Simulation summary

formula, space group, method, cell volume per atom [Å3/atom], observed
L21 Ru2HfSn, -, r²SCAN, 16.4, -
spinel CdCr2S4, Fd-3m, BEEF-vdW, 20.0, volume = 19.05 Å³/atom (diffraction)